Néel temperature, by material and method

BaYFe2O5 (P4/mmm): calculated: r²SCAN 570 K | expt.: 425 K
CoCl2·6H2O (C2/m): calculated: r2SCAN+U+rVV10 3.5 K | expt.: 2.289 K (specific heat); 2.28 K; 2.29 K (calorimetry)
Mn2SiO4 (Pnma): calculated: r2SCAN+U 47 K | expt.: 50 K (orthorhombic)
BaNi2(PO4)2 (R-3): calculated: r2SCAN+U 11 K | expt.: 24 K